Computed values

- InGaN$_{2}$ (Cm, no. 8), -1.6% uniaxial strain along [100]: GFN1-xTB (tight binding) E$_{strain}$ 1.152 meV per atom, uniaxial tensile stress (negative in compression) -1.585 GPa
- LaOI (P4/nmm, no. 129): HSE06 calculated band gap 4.5 eV; vs experimental value: optical gap 4.82 eV (powder, diffuse reflectance edge)